formula & symmetry & system & theory & remark & result & measured \\
\hline
ordered Ge0.75Si0.25O2 & P21/c & - & HSE06 & - & theoretical least direct gap 4.44 eV; theoretical band gap with spin-orbit coupling 4.44 eV & - \\
Y8(CN2)3N6 & P-31m & - & HSE06 & - & density 4.45 g/cm³; energy above competing phases 80 meV/atom & - \\
layered hexagonal scandium nitride & - & - & r2SCAN & - & volume 13.4 Å³ per atom & ScN (Fm-3m): volume = 11.39 Å³/atom (diffraction) \\
Na2SrTeI2 & P4/nmm & - & r²SCAN+rVV10 & - & volume 34.7 Å³ per atom & - \\
CeHf7O16 & P-1 & - & r2SCAN & - & bulk modulus 207 GPa & - \\
CuS16TlZn14 & P3m1 & - & r²SCANh & - & magnetic moment 0.00 μB per atom & - \\
Na5TlCo2Hf2V6O24 & C2 & - & r2SCAN & the magnetic order is undecided & largest atomic moment 2.54 μB; magnetisation 0.13 T; lead of parallel spins over the best other order 0.0 meV per magnetic atom & - \\
BiO(HCO3) & P21/c & - & HSE06 & - & theoretical least direct gap 4.55 eV & - \\
FNaO3Te (001) surface & P21/c & - & r²SCAN+rVV10 & - & surface energy 0.39 J/m² & - \\
Ca2LiO4Y & I41/amd & - & HSE06 & - & theoretical least direct gap 5.48 eV & - \\
Be8Hg30PbSe40Tc & P1 & - & r²SCAN+rVV10 & - & density 7.61 g/cm³; energy above competing phases 75 meV/atom; cohesive energy 2.48 eV/atom & - \\
Ga2N7Zr7 & P4/nmm & - & r2SCAN & - & volume 13.1 Å³ per atom & - \\
N13Sc9Ti3 & R3 & neutral vacant N site & r2SCAN & - & change of the net moment by a vacancy 0.97 μB & - \\
InNb3O6 & P-62m & - & r²SCAN+rVV10 & - & bulk modulus 78 GPa & - \\
Al2LiN4V & I-42m & - & r2SCAN & - & formation energy -1.26 eV per atom & - \\
AsCsMg (001) surface & P4/nmm & - & HSE06, as a correction to r²SCAN+rVV10 & - & ionisation energy by HSE06 1.72 eV; electron affinity by HSE06 -0.10 eV & - \\
CsRbSiTe3 & P-1 & - & r²SCAN+rVV10 & - & formation energy -0.82 eV per atom & - \\
Cd2CuMnS4 & I-42m & - & r2SCAN & - & largest atomic moment 3.96 μB; magnetisation 0.26 T; size of the spin polarisation at Fermi level 100 %; lead of parallel spins over the best other order 61 meV per magnetic atom & - \\
C-type lutetium pyrosilicate & - & - & r2SCAN & - & bulk modulus 160 GPa & - \\
Mg3Mo2N10Si2Ta2 & P-3m1 & - & r2SCAN & - & largest atomic moment 0.28 μB; magnetisation 0.00 T; size of the spin polarisation at Fermi level 0.00 %; lead of parallel spins over the best other order -32 meV per magnetic atom & - \\
silicon (Si) & - & - & r²SCAN+rVV10 & - & magnetic moment 0.00 μB per atom & - \\
Li2Mg5Ti3O5N3F2 & P4mm & - & r²SCAN+rVV10 & - & volume 9.1 Å³ per atom & - \\
F5Na2OSb (100) surface & Pmn21 & - & r²SCAN+rVV10 & - & surface energy 0.34 J/m² & - \\
As2Na8S & C2/m & - & r²SCAN+rVV10 & - & bulk modulus 24 GPa & - \\
CaZr8Mo4Sn3B20 & R-3m & - & r2SCAN & - & density 6.54 g/cm³; energy above competing phases 65 meV/atom; cohesive energy 6.45 eV/atom; states at Fermi level 0.21 per eV per atom & - \\
LiHf2N3 & P-3m1 & - & PBEsol & - & volume 11.3 Å³ per atom & - \\
Al2GeSe4 (0001) surface & P-3m1 & - & r²SCAN+D4 & - & ionization energy 4.73 eV & - \\
BiH2LiO4 (100) surface & C2/m & - & r²SCAN+D4 & - & ionization energy 6.76 eV & - \\
Y2Ti3O7S2 & Cmc21 & - & HSE06 & - & volume 14.7 Å³ per atom & - \\
Ca2LaMg2Ge2O8(AsO4) & Ibca & - & r2SCAN & - & density 4.63 g/cm³; energy above competing phases -13 meV/atom; cohesive energy 5.49 eV/atom & - \\
GeLa4O16V3 & C222 & - & r²SCAN+U & the magnetic order is undecided & largest atomic moment 0.16 μB; magnetisation 0.03 T; size of the spin polarisation at Fermi level 89 %; lead of parallel spins over the best other order 1 meV per magnetic atom & - \\
CrLa2O6 & C2/c & - & r²SCAN+U & - & formation energy -3.02 eV per atom & - \\